DFT results

Calculations on Ca2Sn3PbTe6 (C2) with evGW@r2SCAN yield a calculated bandgap energy of 1.0 eV. Calculations on monoclinic Cl2HgO2Sn2 (C2/m) with r2SCAN+rVV10 yield a ρ_calc of 6.039 g/cm^3, an average nearest-neighbour interatomic distance of 2.357 Å, a lattice constant a of 11.91 Å, a lattice parameter b of 3.764 Å, a c-axis lattice parameter of 8.327 Å and a lattice angle β of the conventional cell of 127.2 deg. Calculations on orthorhombic Ba4BiCl5 (Immm) with DD-PBE0 yield a calculated bandgap energy of 2.5 eV. Calculations on CsAuCl6 (R-3) with r²SCAN (remark: without LO-TO splitting) yield a highest phonon wavenumber at q = 0 (without LO–TO splitting) of 327 cm^-1. Calculations on triclinic Ga (P-1) with HSE06 yield a volume per atom of 19 Å^3/atom. Measurements on Ga (Cmcm) find a volume of 18.63 Å³/atom (220 K, diffraction). Calculations on ZrCoNiZn (F-43m) (-0.5% uniaxial strain along [111]) with PBEsol yield a lowest optical phonon frequency at Γ (imaginary shown as negative) of 159.3 cm^-1. With r²SCAN, we obtain for LiNbO3-type ZnSnO3 (R3c) an εs of 16. With r²SCAN, we obtain for CmPd2 (Fd-3m) (remark: not the ground state) an electronic DOS in a window of about ±0.2 eV centered on the Fermi energy of 0.376 states/eV per atom, a spin polarization near the Fermi level of 21.71 %, a Voigt–Reuss–Hill shear modulus of 41.89 GPa, an E_VRH of 113.3 GPa, an elastic stiffness constant C11 of 163.6 GPa and an elastic stiffness constant C12 of 109.9 GPa. With PBEsol, we obtain for tetragonal Ni2PdPtSi2 (P4mm) (uniaxial strain ε = +0.8% along [001]) a ρλ along the c-axis of 35.58 10⁻¹⁶ Ω m², an energy difference ΔE with respect to the unstrained lattice of 0.692 meV atom⁻¹ and a longitudinal stress in uniaxial tension (+) or compression (−) of 2.096 GPa. Calculations on bismuthinite (Bi2S3) (Pnma) with rVV10 yield a calculated minimum direct band gap of 1.255 eV. Experiment gives Bi2S3 (Pnma) a smallest direct gap of 1.7 eV (electrodeposited film). With r²SCAN, we obtain for monoclinic BBaS4Y (C2/m) (constrained to the BaBiBS4 lattice) a lowest optical phonon frequency at Γ (imaginary shown as negative) of -76.88 cm^-1, an ε∞ (isotropic average) of 4.856 and a n_avg (long-wavelength limit, mean over directions) of 2.204. With HSE06, we obtain for trigonal Hg4S3Se3Zn2 (P3m1) ((0001) in-plane biaxial strain of -2.25%) a volume per atom of 25 Å^3/atom. Calculations on rhombohedral B2O6SiSr (R-3) (constrained to the CaB2SiO6 lattice) with DD-PBE0 yield a calculated minimum direct band gap of 9.488 eV. Calculations on trigonal BaLaSn2Zn2 (P-3m1) (constrained to the BaSrZn2Sn2 lattice) with PBEsol yield an average nearest-neighbour interatomic distance of 2.940 Å and a mean distance between the lanthanum site and the 12 closest atoms of 3.339 Å. With r²SCAN, we obtain for Nb2TiSiC4 (P3m1) a formation energy of -0.1 eV per atom. With r2SCAN-L, we obtain for AgZrRuRh (F-43m) (on the lattice of MgZrRuRh) a calculated bandgap energy of 0.0 eV.